Simulation summary

potassium magnesium bismuth iodide KMgBiI₆ (#149) by PET-OMAD-S (machine-learned potential) (remark: without LO-TO splitting) -> highest zone-center phonon 207 cm-1
Pt-In compound PtIn₄ (#229) by optB88-vdW (remark: without LO-TO splitting) -> highest zone-center phonon 176 cm-1
titanium chromium nitride Ti₄CrN₅ (#139) by MACE-MPA-0 (machine-learned potential) (remark: without LO-TO splitting) -> highest zone-center phonon 520 cm-1
titanium vanadium oxide TiVO₄ (#26) by DFT-PBEsol (remark: without LO-TO splitting) -> highest zone-center phonon 762 cm-1
C10H8I2N2Pt (C2/c), at 2 GPa by rVV10 (remark: without LO-TO splitting) -> highest zone-center phonon 3130 cm-1
Al₆NAs₅ (#146) by DFT-PBEsol (remark: without LO-TO splitting) -> highest zone-center phonon 532 cm-1
AuSbAs (#198) by DFT-PBEsol (remark: without LO-TO splitting) -> highest zone-center phonon 192 cm-1
VHfS4 (I-4) by PET-OMat-S (machine-learned potential) (remark: without LO-TO splitting) -> highest zone-center phonon 397 cm-1
Rb2NaP (P63/mmc) by SevenNet-0 (machine-learned potential) (remark: without LO-TO splitting) -> highest zone-center phonon 161 cm-1
layered LiCrO2 (R-3m), -0.8% uniaxial strain along [0001] by MACE-MPA-0 (machine-learned potential) (remark: not the ground state; without LO-TO splitting) -> highest zone-center phonon 514 cm-1 [lab value: unstrained LiCrO2 (R-3m): highest zone-centre phonon = 589 cm⁻¹ (powder, Raman scattering at ambient conditions)]
Sr3PbO4 (Pm-3m) by DFT-r2SCAN (remark: without LO-TO splitting) -> highest zone-center phonon 286 cm-1
LaSb2O4Cl (P4/mmm) by DFT-r2SCAN (remark: without LO-TO splitting) -> highest zone-center phonon 534 cm-1